First-principles data

## ilmenite-type SnCaO3
HSE06 results
calculated widest gap near the Fermi level: 4.805 eV
calculated gap between filled and empty levels: 4.805 eV
lab value: band gap 4.4 eV (powder, optical absorption)

## Cd3Pb3S4Se2 in Cm
HSE06 results
calculated widest gap near the Fermi level: 1.720 eV
calculated gap between filled and empty levels: 1.720 eV

## Pt2SSe3, freestanding sheet
TM results
calculated widest gap near the Fermi level: 1.463 eV
calculated gap between filled and empty levels: 1.463 eV

## GeSiO4 in Pc, neutral O vacancy (site 4 of 4), 24-atom cell
r2SCAN results
calculated widest gap near the Fermi level: 4.846 eV
calculated gap between filled and empty levels: 4.846 eV